Calculated properties

- Zn2BaO3 (Immm): r2SCAN volume 13.3 Å³ per atom
- In3AgZr4 (I4/mmm): r2SCAN volume 21.4 Å³ per atom
- gadolinium oxynitrate (P-42_1m): HSE06 volume 14.7 Å³ per atom
- LiSrGe2 (Pnma): r2SCAN volume 23.0 Å³ per atom
- monoclinic copper germanium sulphide (Cc): r²SCAN+rVV10 volume 18.1 Å³ per atom
- ReO3-type scandium(III) fluoride: r2SCAN volume 16.3 Å³ per atom [expt.: volume 16.15 Å³/atom (300 K, diffraction)]
- Zn2MgP2 (P-3m1): r²SCAN+rVV10 volume 17.1 Å³ per atom
- barium cadmium niobate (P-3c1): r2SCAN volume 14.6 Å³ per atom
- AlSe (P63/mmc): optB86b-vdW volume 25.1 Å³ per atom
- chalcopyrite silver selenogallate: HSEsol volume 24.1 Å³ per atom [expt.: volume 24.26 Å³/atom (diffraction)]
- BaN3Cl (P2_1/m): r2SCAN volume 19.4 Å³ per atom
- Ga3CuP2Se2 (P-4m2): r2SCAN volume 21.0 Å³ per atom
- Ba2V2O7 (P-1): r²SCANh volume 16.3 Å³ per atom
- Ga5Ni (I4/mcm): r2SCAN volume 15.8 Å³ per atom
- La2Sr2O5 (Cmce): r2SCAN volume 15.9 Å³ per atom
- Li3YIn4 (R-3m): r²SCAN+rVV10 volume 21.1 Å³ per atom
- Ta11W5 (Pm): r2SCAN volume 17.3 Å³ per atom
- β-barium dihydroxide: r²SCAN+rVV10 volume 12.2 Å³ per atom [expt.: volume 12.37 Å³/atom (100 K, diffraction)]
- tungstia (P2_1/c): r²SCAN+rVV10 volume 12.7 Å³ per atom [expt.: WO3 (P4/nmm): volume 13.83 Å³/atom (diffraction)]
- BeHg3S4 (I-42m): r²SCAN+rVV10 volume 22.1 Å³ per atom
- Mn2MgAs2 (P-3m1): r2SCAN volume 19.5 Å³ per atom
- BaPbO3 (Imma): r²SCAN0 volume 15.3 Å³ per atom [expt.: volume 15.44 Å³/atom (diffraction)]
- chalcopyrite copper aluminum selenide: r2SCAN volume 21.6 Å³ per atom [expt.: volume 21.54 Å³/atom (diffraction)]
- ZrZnCl6 (P-31c): r²SCAN+rVV10 volume 24.8 Å³ per atom
- CuCaN (P4_2/mmc): r²SCAN+rVV10 volume 15.0 Å³ per atom
- ZnCu2SiTeSe3 (P1): r²SCANh volume 22.4 Å³ per atom
- Ag2HgSiSe4 (I-4): r2SCAN volume 25.9 Å³ per atom
- Ag2CuGaO4 (P2/m): r²SCAN+U volume 11.8 Å³ per atom
- half-Heusler ScNiBi (F-43m): r²SCAN+rVV10 volume 19.7 Å³ per atom
- MgB2O4 (Pbcn): r²SCAN+rVV10 volume 9.6 Å³ per atom
- Ba2CaOsO6 (Fm-3m): r2SCAN volume 14.6 Å³ per atom [expt.: volume 14.60 Å³/atom (diffraction)]
- Sn2Pd2Mg (Pmmn): r2SCAN volume 19.7 Å³ per atom